Computed values

Task: estimate the PBEsol result for K4As3 (Cmcm).
Answer: volume per atom 32.4 Å^3/atom

Q: What does optB88-vdW give for MgY4ScIr2 (R-3m) (remark: doubtful: it includes the strain energy of another functional's geometry)?
A: The enthalpy of formation is -0.42 eV per atom.

Q: What does vdW-DF give for NaKNiF4 (I4mm)?
A: The magnetization M is 0.29 μ_B/atom.

Q: What does r2SCAN give for molybdenum mononitride (P63/mmc)?
A: The volume per atom is 10.0 Å^3/atom.
Experiment gives MoN (P63mc) a volume of 10.01 Å³/atom (diffraction).

Q: What does LDA give for Ge2BiSb3Te8 (R3m) (-1% biaxial strain in the (0001) plane)?
A: The computed band gap is 0.00 eV.

Task: estimate the PBEsol result for ordered Sc0.75Al0.25N (P4/mmm) (+1.2% uniaxial strain along [110]).
Answer: average strain perpendicular to the loading direction -0.251 %

Task: estimate the SCAN result for MgCd2S3 (Imm2).
Answer: hole conductivity effective mass (directional harmonic mean) 0.508 m_0

Task: estimate the PBE0@PBE result for InGaPAs (Cm) (+0.75% uniaxial strain along [010]).
Answer: computed direct band gap 1.792 eV

Task: estimate the PBE result for Sc2TaVAl2As2 (Pm) (at 6 GPa).
Answer: average DOS within approximately ±0.2 eV of the Fermi level 0.323 states/eV per atom

Q: What does MACE-MPA-0 (machine-learned potential) give for TiSnS4 (Imma)?
A: The volume per atom is 22.2 Å^3/atom.

Task: estimate the PBE result for YTiO3 (Pm-3m).
Answer: average DOS within approximately ±0.2 eV of the Fermi level 0.393 states/eV per atom, Voigt–Reuss–Hill shear modulus 58.90 GPa, Hill-averaged Young's modulus 160.0 GPa, elastic modulus C11 340.5 GPa, elastic modulus C12 111.9 GPa and elastic modulus C44 36.52 GPa

Q: What does PBEsol give for CsCl-type RbBr (Pm-3m) (+2.25% uniaxial strain along [110])?
A: The volume per atom is 34.1 Å^3/atom.
In the lab, unstrained RbBr (Fm-3m) shows a volume of 40.65 Å³/atom (diffraction).